CHGNet 0.3.0 (machine-learned potential) run on BeAu₂ [I4/mmm, no. 139] (remark: doubtful: it relaxed to a cell whose proportions differ from the given one's by over 8%; without LO-TO splitting) finished: highest-frequency Γ mode without LO–TO splitting = 283 cm-1
DFT (PBE) run on CdMgSSe [P3m1, no. 156], uniaxial strain ∥ [11̄00]: +1.5% finished: volume = 26 Å3/atom
HSE06@PBE run on YNbO₄ [Cmmm, no. 65], at 12 GPa finished: calculated band gap = 4.4 eV [observed: YNbO4 (monoclinic fergusonite, C2/c) at ambient pressure: band gap = 4.55 eV (powder, UV-vis diffuse reflectance)]
DFT (PBEsol) run on Al₄Sb₃P [P4̄3m, no. 215], uniaxial strain ∥ [111]: +1% (remark: without LO-TO splitting) finished: highest-frequency Γ mode without LO–TO splitting = 361 cm-1
DFT-LDA run on HfZrCl8 [P2], +1% biaxial strain in the (100) plane finished: calculated band gap = 3.5 eV
PBEsol+D3(BJ) run on Al₃GaAs₄ [P4̄3m, no. 215] finished: calculated band gap = 0.9 eV [observed: Ga0.25Al0.75As (alloy, F-43m): band gap = 2.0 eV (300 K, indirect, Schottky barrier photoresponse)]
optB88-vdW run on PbZnS₂ [P6̄m2, no. 187] finished: ΔHf = -0.6 eV atom⁻¹
AM05 run on In3As2Sb [Cm], Cm order with 50% unlike pairs (remark: doubtful: it includes the strain energy of another functional's geometry) finished: ΔHf = -0.2 eV atom⁻¹
PBE+D3(BJ) run on Cs2NaAlF6 [Fm-3m] (remark: doubtful) finished: hole eff. mass (directional harmonic avg.) = 5.045 m0
PBE+D3 run on GeSiO₄ [Cmmm, no. 65], -1.5% biaxial strain parallel to (001) finished: calculated band gap = 2.7 eV
DFT (PBE) run on HfZrTi₂S₈ [Cmm2, no. 35], +2% biaxial strain parallel to (001) finished: volume = 22 Å3/atom
DFT-LDA run on rock-salt CdS finished: VRH shear modulus G = 39.47 GPa, modulus of elasticity (Hill average) = 102.7 GPa, Poisson's ratio from the Hill-averaged bulk and shear moduli = 0.300, vL (polycrystal) = 4.742 km s⁻¹, transverse acoustic velocity vT in polycrystalline form = 2.533 km s⁻¹, elastic-constant Debye temperature TD = 313.0 K [observed: CdS (P63mc): Young's modulus = 45 GPa, longitudinal speed of sound = 4.5 km/s (single crystal, 300 K, piezoelectrically active mode), Debye temperature = 219 K; CdS (hexagonal, P63mc): shear modulus = 15 GPa (293 K, polycrystal average from single-crystal data), Poisson's ratio = 0.38 (293 K, polycrystal average from single-crystal data); CdS (hexagonal, point group 6mm, P63mc): transverse speed of sound = 1800 m/s (single crystal, shear mode)]
WC run on HfZr₂TiS₈ [P4̄2m, no. 111] finished: ΔHf = -1.5 eV atom⁻¹
PBE+D3(BJ) run on romarchite (SnO), -1.6% biaxial strain parallel to (100) finished: c-axis lattice parameter = 4.672 angstrom, ρ_calc = 6.501 g cm⁻³, average nearest-neighbor distance ⟨dNN⟩ = 2.231 angstrom, shortest O–neighbor distance in the first coordination shell = 2.231 angstrom, d_max from O to its first coordination shell = 2.253 angstrom, strain perpendicular to the (100) plane = 1.617 % [observed: unstrained SnO (black tetragonal, P4/nmm): density = 6.32 g/cm³; unstrained SnO (black, litharge type, P4/nmm): a = 3.803, c = 4.838 Å]
PET-MAD-S 1.6 (machine-learned potential) run on Sn4Ge2Se3Te3 [P2/m] (remark: without LO-TO splitting) finished: highest-frequency Γ mode without LO–TO splitting = 157 cm-1
optB88-vdW run on NbAg [Cmmm, no. 65] finished: incompressibility = 136 GPa
SevenNet-0 (machine-learned potential) run on TiO2 [P3221] finished: ΔHf = -3.0 eV atom⁻¹ [observed: TiO2 (phase not stated): formation enthalpy = -940 kJ/mol (298 K)]
DFT-LDA run on Ge₂Y₂Te₅ [P3̄m1, no. 164], uniaxial ε_[11̄00] = -1.5%, ε⊥ = 0 finished: calculated Eg^dir = 0.882 eV
DFT-LDA run on Ag₅Al₃ [C2, no. 5], at the lattice parameters of Mg₅Al₃ finished: calculated band gap = 0.0 eV
DFT (PBEsol) run on K₂AgSbBr₆ [Fm3̄m, no. 225] finished: volume = 33 Å3/atom
DFT-LDA run on HfSiO4 [I41md], at 15 GPa finished: calculated Eg^dir = 3.250 eV
DFT (PBE) run on Cu2PbO2 [C2/c], -1.5% biaxial strain in the (010) plane finished: volume = 16 Å3/atom [observed: unstrained Cu2PbO2 (C2/c): volume = 15.08 Å³/atom (diffraction)]
DFT (PBEsol) run on InGaN₂ [P3m1, no. 156], uniaxial ε_[11̄00] = +1.5%, ε⊥ = 0 finished: strain energy = 2.161 meV atom⁻¹, σ (uniaxial, tension positive) = 3.645 GPa
PET-MAD-S 1.6 (machine-learned potential) run on InAlSb₂ [P3m1, no. 156], uniaxial strain ∥ [112̄0]: +1.5% finished: lowest optical phonon frequency at Γ (imaginary shown as negative) = 41.29 cm-1